DFT results

When Na₅O₂Cl (R3m, No. 160) is calculated with r²SCAN+rVV10, the calculated band gap is 1.71 eV. We ran r²SCAN+rVV10 on Na₄Al₃BS₈ (P4̄, No. 81) and found that its calculated band gap is 4.24 eV. When Rb₂LuInF₆ (Fm3̄m, No. 225) is calculated with HSE06, the calculated band gap is 4.38 eV. When NaTlTe₂ (R3̄m, No. 166) is calculated with r²SCAN+rVV10, the calculated band gap is 0.00 eV. When MnGe₃Te₄ (R3m, No. 160) is calculated with r²SCAN, the calculated band gap is 0.65 eV. We ran r²SCAN+D4 on ZrSiTe (P4/nmm, No. 129) and found that its calculated band gap is 0.00 eV. Experimentally, Mg3V2O8 (Cmce) has an optical gap of 3.85 eV (fundamental absorption boundary, optical absorption). When Mg3V2O8 (Cmce) is calculated with HSE06, the calculated band gap is 4.96 eV. We ran HSE06 on Na3YI6 (R3) and found that its calculated band gap is 4.32 eV. We ran HSE06 on Sn₂OF₂ (C2/m, No. 12) and found that its calculated band gap is 3.37 eV. We ran HSE06 on K2PdSeS (C2/m) and found that its calculated band gap is 1.94 eV. We ran r²SCAN on TiFeB (P6̄2m, No. 189) and found that its calculated band gap is 0.00 eV. As measured, MgGeO3 (Pbca) has an optical gap of 5.68 eV (polycrystal, 295 K, diffuse reflectance). We ran HSE06 on MgGeO₃ ilmenite and found that its calculated band gap is 5.94 eV. Experimentally, BaTiO3 (P4mm) has a band gap of 3.3 eV (n-type). We ran r²SCAN+rVV10 on rhombohedral BaTiO₃ and found that its calculated band gap is 2.74 eV. When SnSb₂Br₂ (R3̄m, No. 166) (start: r²SCAN) is calculated with GW (G0W0@r²SCAN), the calculated band gap is 1.04 eV. When RbCaSb (P4/nmm) is calculated with G0W0 with spin-orbit coupling, the calculated band gap is 2.64 eV. We ran r²SCAN+rVV10 on GePBr7 (R3m) and found that its calculated band gap is 2.07 eV. We ran DD-r²SCANH with spin-orbit coupling on LuInGa₂O₆ (P1̄, No. 2) and found that its calculated band gap is 5.24 eV. Measurements on K2PdCl4 (P4/mmm) find an optical gap of 1.83 eV (single crystal, 8 K, optical absorption). When K₂PdCl₄ (P4/mmm, No. 123) is calculated with HSE06, the calculated band gap is 3.14 eV. When Sc₄B₃C (Cmcm, No. 63) is calculated with r²SCAN, the calculated band gap is 0.00 eV. When Rb₇PaTa₆O₂₁ (R3, No. 146) is calculated with HSE06, the calculated band gap is 4.13 eV. When ordered PtSe₀.₅S₁.₅ (P6₃mc, No. 186) is calculated with r²SCAN+rVV10, the calculated band gap is 0.89 eV. We ran r²SCAN+rVV10 on Na₃H₃Se₂S (P3m1, No. 156) and found that its calculated band gap is 3.30 eV. We ran r²SCAN+rVV10 on ordered BaMg₁.₅Zn₀.₅ (R3̄m, No. 166) and found that its calculated band gap is 0.00 eV. When NaAgSe (Pnma) is calculated with HSE06, the calculated band gap is 0.81 eV.